DFT results

Formula  Symmetry  Case  lab value  Functional  Remark  Result
Hf₂LaNaO₆  P4/mmm, No. 123  -  -  SevenNet-l3i5 (machine-learned potential)  -  enthalpy of formation -3.3 eV atom⁻¹
Pb5SnS3Te3  P3m1  -  -  WC  doubtful: the gap is so narrow that the bands may be inverted  electron band mass 0.12 m_e
GaV₃N  Cmcm, No. 63  -  -  HSE  -  D(E) averaged from about 0.2 eV below to about 0.2 eV above EF 0.479 states/eV per atom
CuSiP₂  I4̄2d, No. 122  uniaxially strained by -1.2% along [100]  -  SG4  -  mean atomic volume 17 A^3/atom
Al₂Ir₂Fe₂MnTi  P4̄m2, No. 115  -  -  WC  -  enthalpy of formation -0.5 eV atom⁻¹
InLaOSe₂  Aem2, No. 39  -  -  DSH  -  computed Eg^dir 1.873 eV
AlCuCo  F4̄3m, No. 216  -  -  GGA-PBEsol  -  computed E_gap 0.0 eV
NpB₁₂  Fm3̄m, No. 225  -  -  GGA-PBEsol  -  unit cell dimension a 7.413 Å; D_calc 5.980 g cm⁻³
Co₆FeNi  Cmmm, No. 65  -  -  GGA-PBEsol  -  mean atomic volume 11 A^3/atom
C₁₆H₈N₂  P1̄, No. 2  pressurized to 0.5 GPa  C16H8N2 (P-1) at ambient pressure: volume 10.40 Å³/atom (293 K, diffraction)  rVV10  -  mean atomic volume 10 A^3/atom
SnInSb  I4mm, No. 107  -  -  SCAN+rVV10  -  enthalpy of formation 0.1 eV atom⁻¹
NiMnGe  P6₃/mmc, No. 194  -  -  HISS  -  D(E) averaged from about 0.2 eV below to about 0.2 eV above EF 0.224 states/eV per atom; spin polarization near EF 0.53 %; largest atomic spin magnetic moment 4.104 μ_B
C12H8AgN5O3  C2  at 4 GPa  -  HSE06+D3(BJ)  -  computed E_gap 3.0 eV
SnCoCu₂S₄  Fmm2, No. 42  -  -  MS2  -  magnetic moment per atom 0.0 Bohr magnetons per atom
CoMnYGe₂  I4̄m2, No. 119  -  -  GGA-PBEsol  -  D(E) averaged from about 0.2 eV below to about 0.2 eV above EF 0.969 states/eV per atom; spin polarization near EF -40.87 %; largest atomic spin magnetic moment 2.316 μ_B
MgRbAs  P4/nmm, No. 129  -  -  PET-OMAD-S (machine-learned potential)  -  wavenumber of the lowest-lying optical phonon at the Brillouin zone centre (negative if imaginary) 70.37 cm⁻¹
PdRuV₆  Pm3̄, No. 200  -  -  GGA-PBEsol  -  D(E) averaged from about 0.2 eV below to about 0.2 eV above EF 0.861 states/eV per atom
TaCs₂SBr₅  I4mm, No. 107  -  -  PET-OMAD-S (machine-learned potential)  -  mean atomic volume 33 A^3/atom
InFe₄Ti  F4̄3m, No. 216  -  -  r²SCAN  doubtful  magnetic moment per atom 1.3 Bohr magnetons per atom
wolframite-type MgWO4  P2/c  -1.5% uniaxial strain along [010]  unstrained MgWO4 (P2/c): volume 11.00 Å³/atom (diffraction)  r²SCAN  -  mean atomic volume 11 A^3/atom
ordered CdSn₀.₅Ge₀.₅AsSb  P1, No. 1  -  -  GGA-PBEsol  -  enthalpy of formation 0.0 eV atom⁻¹
Co₁₀WNb  P312, No. 149  pressurized to 4.5 GPa  -  GGA-PBEsol  -  computed E_gap 0.0 eV
V5S4  I4/m  +1% uniaxial strain along [001]  -  GGA-PBEsol  -  D(E) averaged from about 0.2 eV below to about 0.2 eV above EF 0.637 states/eV per atom; energy relative to the unstrained structure 0.972 meV per atom; uniaxial stress (+ tensile, − compressive) 2.373 GPa
AgPt  Fd3̄m, No. 227  -  -  HSE  doubtful  D(E) averaged from about 0.2 eV below to about 0.2 eV above EF 0.407 states/eV per atom